Task: estimate the LDA result for RuGa3 (P42/mnm).
Answer: calculated band gap 0.4 eV

Task: estimate the rev-vdW-DF2 result for MgSnGe2O4 (I4mm) (at 1 GPa).
Answer: volume 15 Å³ per atom

Q: What does LDA (VWN) give for NiPtCo3Fe5 (Amm2) (+2% biaxial strain in the (001) plane)?
A: The net magnetic moment is 1.7 μB per atom.

Q: What does HSE give for Zn2GeSe3 (P3m1)?
A: The calculated smallest direct gap is 1.853 eV.

Q: What does GGA-PBEsol give for NbLiO3 (C2/m) (+1.6% uniaxial strain along [100])?
A: The calculated smallest direct gap is 3.716 eV.
In experiments on unstrained NbLiO3 (R3c), the smallest direct gap is 4.0 eV (single crystal, 298 K, direct transition).

Task: estimate the PET-OMAD-S (machine-learned potential) result for PbSi3CGe3 (Pmm2) (-1% biaxial strain in the (100) plane).
Answer: volume 19 Å³ per atom

Task: estimate the WC result for Heusler FeCo2Ge (Fm-3m) (remark: doubtful).
Answer: density of states within about 0.2 eV of the Fermi level 0.834 states/eV per atom and spin polarisation near the Fermi level -52.05 %

Q: What does GGA-PBEsol give for Zr2Hf2Si3Ge (Pm) (+2.4% biaxial strain in the (001) plane)?
A: The longest distance from Zr to its first shell of neighbours is 2.997 Å and the strain normal to the (001) plane is -2.041 %.

Q: What does PET-OMAD-S (machine-learned potential) give for HfN (P63/mmc) (at 5 GPa)?
A: The lowest optical phonon at the zone centre (negative if imaginary) is 129.4 cm⁻¹.

Q: What does r²SCAN give for WGeSi (I4mm) (at 6 GPa)?
A: The lowest optical phonon at the zone centre (negative if imaginary) is 195.8 cm⁻¹.

Q: What does MACE-MPA-0 (machine-learned potential) give for Mn2Ta Laves phase?
A: The volume is 13 Å³ per atom.
Measurements on Mn2Ta (P63/mmc) find a volume of 13.26 Å³/atom (diffraction).

Task: estimate the GGA-PBEsol result for Ag2ZnSnS4 (I-4).
Answer: bulk modulus 66 GPa

Task: estimate the MACE-MPA-0 (machine-learned potential) result for bcc La (at 1 GPa).
Answer: volume 37 Å³ per atom
In the lab, La (Fm-3m) at ambient pressure shows a volume of 37.30 Å³/atom (diffraction).

Task: estimate the PET-OMAD-S+D3(BJ) (machine-learned potential) result for Al3InO6 (R32) (+2% biaxial strain in the (0001) plane, other dimensions held).
Answer: energy relative to the unstrained cell 12.93 meV/atom and mean in-plane stress, positive in tension 10.50 GPa

Q: What does GGA-PBE give for InCuAg (I4mm) (+0.5% uniaxial strain along [001])?
A: The calculated band gap is 0.0 eV.

Q: What does PBE+D3(BJ) give for MoWSe4 (P-6m2)?
A: The volume is 20 Å³ per atom.